Simulation summary

defect stannite In₂ZnSe₄; r2SCAN meta-GGA; mean atomic volume 27.6 Å^3/atom [observed: In2ZnSe4 (I-4): volume = 26.60 Å³/atom (diffraction)]
Hf2ZnGa3 (R-3m); HSE12s+SOC; theoretical energy gap 0.00 eV